DFT results

Formula & Space group & System & Functional & Volume [Å^3/atom] & measured \\
\hline
WTiO4 & Cmmm & - & PET-OMAD-S (machine-learned potential) & 10.7 & - \\
tetragonal Ga$_{2}$AlSb$_{3}$ & I$\bar{4}$m2 & - & GGA-PBEsol & 28.8 & - \\
trigonal ordered ZnS$_{0.5}$Se$_{0.5}$ & P3m1 & - & PBEsol+D3(BJ) & 20.1 & - \\
monoclinic MnZnSe$_{2}$ & Cm & - & GGA-PBEsol & 22.9 & - \\
rhombohedral Mg$_{2}$SnHfO$_{6}$ & R3 & - & GGA-PBEsol & 11.4 & - \\
orthorhombic ordered Sn$_{0.5}$Si$_{0.5}$O$_{2}$ & Cmmm & ε_[100] = -0.5%, uniaxial & PBE+D3 & 10.3 & - \\
Cr3Fe2Si3 & Ibam & - & GGA-PBE & 11.5 & - \\
hexagonal WP & P6$_{3}$mc & - & PET-MAD-S 1.6 (machine-learned potential) & 16.2 & WP (Pnma): volume = 14.39 Å³/atom (diffraction) \\
B1 ZnS & - & - & MACE-MPA-0+D3(BJ) (machine-learned potential) & 15.8 & ZnS (16-layer polytype, P63mc): volume = 19.78 Å³/atom (diffraction) \\
orthorhombic BN & Fmm2 & ε_[010] = -2%, uniaxial & vdW-DF-cx & 8.5 & unstrained BN (F-43m): volume = 5.91 Å³/atom (diffraction) \\
BaSrHfSnO6 & F-43m & - & GGA-PBEsol & 13.8 & - \\
H2SeO3 & P1 & at 2 GPa & rev-vdW-DF2 & 10.0 & - \\